Simulation summary

* B20 RuGe: hybrid DFT (HSE06) calculated least direct gap 0.70 eV, calculated band gap with spin-orbit coupling 0.51 eV, density 10.26 g/cm³, energy above competing phases -46 meV/atom; vs experimental value: band gap = 0.15 eV (B20 cubic, ceramic, electrical resistivity)
* GeSi2O6 (space group C2/c): hybrid DFT (HSE06) magnetic moment 0.00 μB per atom
* PrPdCd(11-20) (space group P-62m, no. 189): DFT (r2SCAN) surface energy 1.07 J/m²
* HgCd<sub>2</sub>Te<sub>2</sub>S (space group Cmc2<sub>1</sub>, no. 36): r2SCAN+rVV10 shear modulus 14 GPa, Young's modulus 38 GPa
* ZrV<sub>2</sub>O<sub>7</sub> (space group Pa-3, no. 205), neutral v<sub>O</sub>: DFT (r2SCAN) change of the net moment by a vacancy 2 μB
* CuAlSnSe<sub>4</sub> (space group I-4, no. 82): hybrid DFT (HSE06) calculated band gap 1.24 eV; vs experimental value: CuAlSnSe4 (tetragonal): band gap = 1.9 eV
* MgFeCrO<sub>4</sub> (space group Imma, no. 74): r2SCAN+U gain of a non-collinear order over the lowest collinear one 0.0 meV per magnetic atom, gain of a non-collinear order with the crystal held 0.0 meV per magnetic atom, gain of a non-coplanar order over the lowest flat or collinear one 0.0 meV per magnetic atom, gain of the lowest order found, collinear or not, over the try's own 0.0 meV per magnetic atom, net moment per magnetic atom with spins free to turn 1.00 μB, magnetisation with spins free to turn 0.31 T
* Sm<sub>2</sub>CoGa<sub>8</sub> (space group P4/mmm, no. 123): DFT (PBEsol) bulk modulus 86 GPa
* Cs<sub>3</sub>Bi<sub>7</sub>Se<sub>12</sub> (space group Cm, no. 8): r2SCAN+rVV10 (remark: with most of the surface rearranged) share of the equilibrium shape on its main form of face 23 %
* Fe<sub>3</sub>Pd<sub>4</sub> (space group I4/mmm, no. 139), elements: metals: DFT (r2SCAN) energy of the cheapest swap of two unlike atoms 0.28 eV
* Ti<sub>4</sub>C<sub>3</sub>N (space group Pm-3m, no. 221), He<sub>i</sub>: DFT (r2SCAN) binding energy of one added He atom -5.33 eV, volume that one added He atom takes up 6.4 Å³, change of the cell's net moment with one He atom added 0.00 μB
* LaPd3Te4 (space group Pm-3n): DFT (r2SCAN) formation energy -0.76 eV per atom
* MnFe<sub>15</sub>P<sub>64</sub> (space group C2, no. 5): hybrid DFT (HSE06) calculated band gap 1.71 eV
* BiNiO(AsO4) (space group P-1): r2SCAN+U magnetic moment 0.00 μB per atom
* Ag8Cd3Ge4WTe12Se4 (space group Cm): r2SCAN+rVV10 magnetic moment 0.00 μB per atom
* Ga<sub>11</sub>CrSe<sub>30</sub>(010) (space group P1, no. 1): r2SCAN+rVV10 surface energy 0.15 J/m²